DFT results

1. ordered ZnSe0.5Te0.5 in P2, #3, Br_{Se} center (site 1 of 2), 1 in every 6 substituted: PBEsol+D3 (remark: doubtful: it includes the strain energy of another functional's geometry) substitution energy 0.8 eV
2. diamond cubic tin, O_{i}^0 center, 32-atom host supercell, chemical potentials taken from the elemental phases: MACE-MPA-0 (machine-learned potential) formation energy -1.5 eV
3. B20 nickel monosilicide(001) surface, film thickness 9.0 Å: DFT (PBE) work function 4.7 eV; vs measured: NiSi (Pnma): work function 4.82 eV
4. MgAg2, slab model of the (001) surface, t_film ≈ 10 Å, surface ∥ parent {0001}_hex: PBE+D3 work function 4.1 eV
5. MnReSb8 in P1: MACE-MPA-0 (machine-learned potential) formation energy 0.1 eV/atom
6. ordered Zr0.5Ti0.5O2 in Pmc21, #26: PBE0 computed band gap 5.1 eV; vs measured: Zr0.5Ti0.5O2 (alloy, Pbcn): band gap 3.65 eV (diffuse reflectance at room temperature)
7. Al2NP in P3m1, (11-20) surface, 7.0 Å film: DFT (PBE) surface energy 0.4 J/m2
8. α-zirconium in P63/mmc, #194, Na_{Zr} center, 1 in every 36 substituted: DFT (r2SCAN) density of states within about 0.4 eV of the Fermi level 0.976 states/eV per atom